Computed values

| formula | space group | case | theory | remark | result | experiment |
|---|---|---|---|---|---|---|
| Sr2Co3O5 | C2/m | - | PBE+U | - | volume 14 Å³/atom | - |
| Ba2TiNbSe6 | P-3m1 | - | PBE | - | density of states at the Fermi level 0.132 states/eV per atom | - |
| KTlAl2F8 | Cmmm | - | HSE06@PBE | - | computed smallest direct gap 7.228 eV | - |
| Bi4SeTe5 | - | sheet | PBE | - | mean electron mass 0.10 m_e | - |
| SnGeO2 | P4/nmm | +3% biaxial strain in the (001) plane, other dimensions held | r2SCAN+rVV10 | - | computed smallest direct gap 2.112 eV | - |
| TiO2 | P3221 | - | HSE06 | - | computed band gap 5.0 eV | TiO2 (anatase, I41/amd): band gap = 3.2 eV |
| Zn5Sn | R32 | - | LDA | without LO-TO splitting | top optical phonon 222 cm-1 | - |
| CoVO4 | Cmmm | - | PET-OMat-S (machine-learned potential) | - | volume 9 Å³/atom | - |
| magnesium germanium nitride | R-3m | - | MACE-MPA-0+D3(BJ) (machine-learned potential) | - | bulk modulus 195 GPa | - |
| CoNiSi2 | P4/mmm | -3.6% (100) biaxial strain | PET-OMat-S (machine-learned potential) | - | lowest optical phonon at the zone centre (negative if imaginary) 106.4 cm⁻¹ | - |
| TaMn2 Laves phase | - | - | LAK | - | density of states within about 0.4 eV of the Fermi level 0.728 states/eV per atom; spin polarisation near the Fermi level 35.60 % | - |
| niobium dioxide | I41/a | - | MACE-MPA-0 (machine-learned potential) | - | volume 12 Å³/atom | - |
| Mg2CdCaSe4 | Cm | +3% biaxial strain in the (001) plane, other dimensions held | GLLB-SC | - | mean electron mass 0.24 m_e | - |
| InGaAlN3 | Cc | +1.6% uniaxial strain parallel to [010] | PBE0 | - | computed smallest direct gap 3.345 eV | - |
| ZrTi2VSi4 | Pmmm | at 12 GPa | r2SCAN | - | computed band gap 0.0 eV | - |
| GaAl2P2As | Imm2 | +4.5% [001]/[100] shear strain | PBE | - | lowest optical phonon at the zone centre (negative if imaginary) 98.53 cm⁻¹ | - |
| Ge2SbScTe5 | P3m1 | -1% uniaxial strain parallel to [1-100] | rev-vdW-DF2 | - | mean transverse strain 0.265 % | - |
| KCuO | I4/mmm | constrained to the RbCuO lattice | mBJ | - | computed band gap 2.0 eV | - |
| CoPt2NiAl4 | I4mm | +2% biaxial strain in the (001) plane | PBEsol | - | lattice constant a 4.112 Å; lattice constant c 12.43 Å; density 9.729 g/cm³; mean distance to the nearest neighbour 2.519 Å; shortest distance from Al to its first shell of neighbours 2.493 Å; longest distance from Al to its first shell of neighbours 3.131 Å | - |
| Ca2H3PO6 | P-62m | - | PBEsol | - | mean electron mass 0.50 m_e | - |
| layered lithium cobalt oxide | - | +1% uniaxial strain parallel to [0001] | PBE | - | lowest optical phonon at the zone centre (negative if imaginary) 214.2 cm⁻¹ | - |
| PbGe2SiO8 | Cmmm | - | WC | doubtful: it includes the strain energy of another functional's geometry | energy of formation -1.7 eV/atom | - |
| PdNiSi2 | Pmc21 | - | r2SCAN | - | density of states within about 0.2 eV of the Fermi level 0.244 states/eV per atom | - |
| GaTe | - | sheet | revTPSS | doubtful | hole mass (harmonic mean over directions) 2.102 m_e | - |
| Mg2SSe | P-4m2 | under uniaxial strain of +1% in the [110] direction, other dimensions fixed | PBEsol | - | lowest optical phonon at the zone centre (negative if imaginary) 98.13 cm⁻¹; mean electronic relative permittivity 4.436; long-wavelength refractive index (mean over directions) 2.106 | - |
| B2 nickel monosilicide | Pm-3m | - | PBEsol | doubtful: it includes the strain energy of another functional's geometry | energy of formation -0.4 eV/atom | NiSi (Pnma): formation enthalpy = -20.6 kcal/mol (298 K) |
| Sc4CuAgAl2 | P4/mmm | +1% (001) biaxial strain | LDA | - | lattice constant a 4.711 Å; lattice constant c 6.570 Å; density 4.614 g/cm³; mean distance to the nearest neighbour 2.856 Å; shortest distance from Ag to its first shell of neighbours 2.904 Å; longest distance from Ag to its first shell of neighbours 2.904 Å | - |
| Zn2SnSiO6 | R3 | - | optB88-vdW | - | computed smallest direct gap 2.305 eV | - |
| Sn3GeSi | R3m | - | GFN1-xTB (tight binding) | - | elastic constant C44 18.47 GPa | - |
| MnP-type platinum silicide | - | +2.4% [100]/[001] shear strain | PBEsol | - | density of states within about 0.2 eV of the Fermi level 0.226 states/eV per atom; energy relative to the unstrained cell 2.563 meV/atom; shear stress 2.345 GPa | - |
| Ga5AlN6 | R3 | - | r2SCAN | - | volume 11 Å³/atom | - |
| Be4SeTe3 | P-4m2 | - | PBEsol | - | density 4.978 g/cm³; mean distance to the nearest neighbour 2.365 Å; lattice constant a 3.892 Å; lattice constant c 10.96 Å; mean distance from the Be site to its 4 nearest neighbours 2.381 Å | - |